Sn2SiGeS8 in Imm2 by MACE-MPA-0 (machine-learned potential) (remark: without LO-TO splitting) => highest zone-center phonon frequency 361 cm-1
t-ZrO<sub>2</sub>, -1% axial strain in the [100] direction by revPBE => volume 12 Å³/atom; vs experimental value: unstrained ZrO2 (P42/nmc): volume = 11.16 Å³/atom (diffraction)
Cu2ZnSnO4 in P-3m1, -2.4% biaxial strain in the (0001) plane by GGA-PBEsol => spin polarisation near the Fermi level -41.53 %, largest spin moment on one atom 0.175 μB, energy relative to the unstrained cell 7.106 meV/atom, mean in-plane stress, positive in tension -3.498 GPa
orthorhombic Au<sub>4</sub>Ga<sub>7</sub>Al intermetallic in Amm2 by PET-OMat-S (machine-learned potential) => volume 20 Å³/atom
orthorhombic barium strontium titanium oxide (Ba<sub>2</sub>SrTi<sub>3</sub>O<sub>9</sub>) in Pmm2 by SevenNet-l3i5+D3(BJ) (machine-learned potential) => volume 13 Å³/atom
tetragonal palladium silicide (PdSi) in P4/nmm by MACE-MPA-0 (machine-learned potential) => volume 14 Å³/atom; vs experimental value: PdSi (Pnma): volume = 14.51 Å³/atom (diffraction)
monoclinic Ge<sub>5</sub>Si<sub>3</sub> in Cm, -3% axial strain in the [010] direction by GFN1-xTB (tight binding) => calculated band gap 0.0 eV
tetragonal Ta<sub>5</sub>Ti<sub>2</sub>Ru<sub>7</sub> intermetallic in P4/mmm, +0.75% (001) biaxial strain by GGA-PBEsol => density of states within about 0.4 eV of the Fermi level 0.860 states/eV per atom, energy relative to the unstrained cell 1.190 meV/atom, mean in-plane stress, positive in tension 1.884 GPa